| Formula | Symmetry | System | Method | Remark | Result | experimental value |
|---|---|---|---|---|---|---|
| aluminium nitride | - | biaxially strained by -2.4% in the (10-10) plane, cell otherwise fixed | DFT (PBE) | - | calculated energy band gap 4.35 eV | unstrained AlN (wurtzite, P63mc): band gap = 6.2 eV (298 K) |
| copper cadmium germanium selenide | No. 121 | - | DFT-LDA | without LO-TO splitting | ω_max(Γ) 269 cm^-1 | Cu2CdGeSe4 (Pmn21): highest zone-centre phonon = 277 cm⁻¹ (powder, 295 K, micro-Raman) |
| LiRuIn2 | Fm-3m | - | DFT-LDA | - | mean atomic volume 16.2 Å³ per atom | volume = 16.69 Å³/atom (diffraction) |
| MoAg | No. 187 | lattice parameters set to CoAg values | DFT-LDA | - | calculated energy band gap 0.00 eV | - |